Crystal	Symmetry	System	lab value	Method	Remark	Result
lithium magnesium gallium oxide (LiMg₆GaO₈)	#123	-	-	DFT (PBE)	without LO-TO splitting	highest Γ-point phonon frequency 640 1/cm
CdZnO2	Cm	started as Cm (form 2)	-	PET-OMat-S (machine-learned potential)	-	total energy per atom with respect to the Cm (form 1) polymorph -5.08 meV/atom
cubic perovskite SrNbO₃	-	(001) plane strained biaxially by +2.4%, remaining dimensions unchanged	-	WC	doubtful: it includes the strain energy of another functional's geometry	E_strain 39.89 meV/atom
Sb2Te3	R-3m	-1% biaxial strain in the (0001) plane	unstrained Sb2Te3 (rhombohedral, R-3m): highest zone-centre phonon = 165 cm⁻¹ (Raman spectroscopy)	PBE+D3(BJ)	without LO-TO splitting	highest Γ-point phonon frequency 172 1/cm
ordered In₀.₈Ga₀.₂P	#119	-	In0.8Ga0.2P (alloy, F-43m): band gap = 1.54 eV (single crystal, 300 K, direct, absorption)	r2SCAN+rVV10	-	calculated minimum direct band gap 0.939 eV
magnesium lanthanum yttrium oxide (MgLaYO₄)	#107	-	-	MACE-MPA-0 (machine-learned potential)	-	lowest optical phonon frequency at Γ (imaginary shown as negative) -98.85 1/cm
GeBiInS₄	#119	-	-	PET-OMat-S (machine-learned potential)	-	formation energy -0.3 eV per atom
AlLuTa2O8	P2	-	-	SCAN	-	formation energy -3.3 eV per atom